DFT results

Calculations on Sr4Mn6O18I in I23, No. 197 with PBE+U yield a unit-cell parameter a of 9.261 Å. With GGA-PBE, we obtain for Sb3Se2S in P-3m1 (on the lattice of Bi3Se2S) a calculated energy band gap of 0.0 eV. With PBE+D4, we obtain for a sheet of CaZnCl4 (+3% biaxial strain in its plane) an electron affinity of 4.1 eV. With WC, we obtain for simple cubic antimony (remark: doubtful) an electronic density of states near the Fermi level (within about 0.2 eV) of 0.480 states/eV per atom. Calculations on Ti2W2NiCu3 in I4mm with GGA-PBE yield an atomic volume of 14 Å³/atom. Calculations on K4PtNi in R-3m, No. 166 (uniaxially strained by -1% along [1-100]) with PET-OMat-S (machine-learned potential) yield a strain energy per atom of 0.110 meV per atom and a uniaxial tensile stress (negative in compression) of -0.090 GPa. Calculations on Zr2WTiSi4 in Pm, No. 6 (uniaxially strained by -2.4% along [100]) with r²SCAN yield an electronic density of states near the Fermi level (within about 0.2 eV) of 0.494 states/eV per atom, a strain energy per atom of 8.573 meV per atom and a uniaxial tensile stress (negative in compression) of -7.086 GPa. With GFN1-xTB (tight binding), we obtain for W4SeS7 in Cm (remark: doubtful) an effective mass of electrons of 0.64 m_0. With GGA-PBEsol, we obtain for TaVS2Se2 in P3m1, No. 156 a net magnetic moment μ of 0.1 Bohr magnetons per atom. With GGA-PBEsol, we obtain for GaAlAsSb in R3m (-1% uniaxial strain along [0001]) a unit-cell parameter a of 4.180 Å, a c lattice constant of 20.28 Å, a ρ of 4.763 g/cm³, an average nearest-neighbour interatomic distance of 2.501 Å, a shortest Sb–X distance (X in the first shell) of 2.591 Å and a longest Sb bond length in the first coordination shell of 2.654 Å. Calculations on MgHgZnS3 in P3m1, No. 156 (biaxially strained by -2.4% in the (0001) plane) with GGA-PBEsol yield a lowest zone-centre optic mode frequency (negative when imaginary) of 27.38 cm⁻¹. With HSE, we obtain for Rb2ThF6 in P-62m, No. 189 a calculated energy band gap of 8.8 eV. With GLLB-SC, we obtain for InGaS3 in C2/m (+1% biaxial strain in the (100) plane) a calculated energy band gap of 1.7 eV. When unstrained InGaS3 (P61) is measured, the band gap is 2.73 eV (imaging spectroscopic ellipsometry). With GGA-PBE, we obtain for Al3In in Pm-3m, No. 221 (biaxially strained by +0.75% in the (111) plane) a lowest zone-centre optic mode frequency (negative when imaginary) of 71.12 cm⁻¹. With GGA-PBE, we obtain for PdAu3Sn2 in C2/m, No. 12 (biaxially strained by +1.5% in the (001) plane) a longest Pd bond length in the first coordination shell of 3.521 Å and an out-of-plane strain normal to (001) of -1.913 %. With GGA-PBE, we obtain for KSrCl3 in P4/mbm, No. 127 an effective mass of electrons of 0.46 m_0.